First-principles data

crystal, space group, system, functional, remark, result, observed
orthorhombic Ge1 Mn6 V5, No. 65, -, PBEsol, -, density of states within about 0.4 eV of the Fermi energy 0.632 states/eV per atom; DOS spin polarization near E_F -14.21 %; G_Hill 122.9 GPa; Young's modulus (Voigt–Reuss–Hill average) 317.4 GPa; maximum local spin moment 0.273 Bohr magnetons; polycrystalline Poisson's ratio ν (Hill average) 0.292, -
ScTiNi, P-62m, "Hf substituting for Ti, 1 in 9", PET-OMat-S (machine-learned potential), -, ΔE_sub 0.06 eV, -
L10 FeNi(110) slab, -, film 3.5 angstroms in thickness, mBEEF, doubtful: it includes the strain energy of another functional's geometry, surface energy 2.31 J/m², -
tetragonal Br5 Cd1 Cs3, No. 140, "gallium substitutional on cadmium, substitution level 1/4", r2SCAN, -, ΔE_sub 1.41 eV, -
monoclinic Al2 Co5 Cu3, No. 6, -, PET-OMat-S (machine-learned potential), -, enthalpy of formation 0.05 eV/atom, -
monoclinic Te1 Zr2, No. 12, "neutral zirconium vacancy defect (next to 5 Te and 8 Zr), zirconium-rich, 36 atoms/cell", r2SCAN, -, ΔE_f 1.46 eV, -
tetragonal Co2 Hf1 Si2, No. 139, "germanium substitutional on cobalt, substitution level 1/10", BEEF-vdW, -, density of states within about 0.4 eV of the Fermi energy 0.580 states/eV per atom, -
trigonal Ag3 Rb1 Se2, No. 164, -, r2SCAN, -, lattice parameter a 5.850 angstrom; cell length c 6.351 angstrom, -
Sr2CaPd4Sb3, P-4m2, "neutral Sb vacancy (5-fold site), 30-atom cell, from the pure elements", optB88-vdW, doubtful: it includes the strain energy of another functional's geometry, ΔE_f 1.61 eV, -
hexagonal Pd6 Sn1 Te2(10-10) slab, No. 189, film 19.3 angstroms in thickness, HSE06, -, calculated energy gap 0.00 eV, -
monoclinic Ba1 Ca1 Cd4 Sr2, No. 6, -, PET-OMat-S (machine-learned potential), doubtful: it relaxed to a cell whose proportions differ from the given one's by over 8%, enthalpy of mixing ΔH_mix from the R3m end members BaSrCd2 and CaSrCd2 2.275 meV per atom, -
Sc7CBr12, R3, "Cl substituting for Br (site 3 of 4), 1 in 24", PBEsol, -, ΔE_sub -0.39 eV, -
alpha-PbO2-type tin(IV) oxide, No. 60, -, LDA, -, calculated energy gap 1.13 eV, "SnO2 (Pbcn): band gap = 3.74 eV (film, optical transmission)"
tetragonal Bi1 O2 Pr2, No. 139, -, PBEsol, -, density of states within about 0.2 eV of the Fermi energy 2.854 states/eV per atom; DOS spin polarization near E_F 93.65 %; maximum local spin moment 1.782 Bohr magnetons, -
orthorhombic Ga1 Mg1 Ru1(100) slab, No. 38, film 10.5 angstroms in thickness, r2SCAN, -, density of states within about 0.2 eV of the Fermi energy 0.507 states/eV per atom, -
Fe2 Pt1, -, "(001) slab, roughly 11 Å in thickness, outermost Fe sites occupied by Co", r2SCAN, -, work function Φ 4.65 eV, -
Hf2MoPtSi2, Pmn21, "(110) surface, 9.7 Å film", BEEF-vdW, doubtful: it includes the strain energy of another functional's geometry, surface energy 2.29 J/m², -
orthorhombic phosphorus(V) bromide (PBr5), No. 57, "neutral oxygen at an interstitial site, 48-atom supercell", r²SCAN0, -, calculated largest E_g near the Fermi energy 3.114 eV; calculated energy of the lowest unoccupied state relative to the highest occupied state 3.114 eV, -
cubic Au4 Ca3 La1, No. 229, -, r2SCAN, -, density of states within about 0.4 eV of the Fermi energy 0.639 states/eV per atom, -
cubic Mn1 Ti1 W2(110) slab, No. 216, film 6.5 angstroms in thickness, BLYP, doubtful: it includes the strain energy of another functional's geometry, surface energy 2.30 J/m², -
tetragonal Al5 Co1 Hf1, No. 123, "neutral aluminum vacancy defect (11-fold site), relative to the pure elements, supercell of 28 atoms", HSE06, doubtful: it includes the strain energy of another functional's geometry, ΔE_f 2.02 eV, -
Ti3Pd5, P4/mmm, "Cd substituting for Pd (next to 5 Pd and 5 Ti), 5% Cd", r2SCAN, -, density of states within about 0.4 eV of the Fermi energy 0.697 states/eV per atom, -
tetragonal Cl4 F1 K2 V1, No. 123, "neutral vanadium vacancy defect, 32-atom supercell", HSE06, -, cell spin magnetic moment 3 Bohr magnetons; maximum local spin moment 0.871 Bohr magnetons, -
rhombohedral As2 Ga6 In1 P5, No. 160, "neutral phosphorus vacancy defect (site 5 of 5), 42-atom supercell", r2SCAN, -, mean outward displacement of first-shell atoms from the defect site -0.151 angstrom; maximum atomic displacement in the host lattice 0.357 angstrom, -
tetragonal Ni5 Se2 Si1, No. 139, -, r²SCAN+D3(BJ), -, lattice parameter a 3.531 angstrom; cell length c 17.64 angstrom; crystallographic density D_x 7.241 g cm⁻³; mean NN distance 2.343 angstrom; mean separation ⟨d⟩ between selenium and its 4 closest neighbors 2.315 angstrom, -
tetragonal Al1 Ru2 Sc3(101) slab, No. 123, film 6.1 angstroms in thickness, HSE06, doubtful: it includes the strain energy of another functional's geometry, surface energy 2.03 J/m², -
trigonal S6 Sn1 Ti1 Zr1, No. 156, "tantalum substitutional on titanium, substitution level 1/4", rVV10, -, maximum local spin moment 0.209 Bohr magnetons, -
tetragonal Cu1 Fe1 Ga2 Hf2 Ir2, No. 115, -, HSE06, -, enthalpy of formation -0.58 eV/atom, -
monoclinic La1 Pd2 Sn2(100) slab, No. 12, film 8.4 angstroms in thickness, vdW-DF-C09, -, density of states within about 0.2 eV of the Fermi energy 0.771 states/eV per atom, -
monoclinic Ag1 O3 Se1, No. 11, -, HSE06+D3(BJ), -, density of states within about 0.2 eV of the Fermi energy 0.374 states/eV per atom, -
ZrIrNiAl, F-43m, "Cd substituting for Al, 1 in 8", PBEsol, -, ΔE_sub 1.33 eV, -
triclinic Al9 Co1 Mo2, No. 1, -, BEEF-vdW, -, density of states within about 0.4 eV of the Fermi energy 0.514 states/eV per atom, -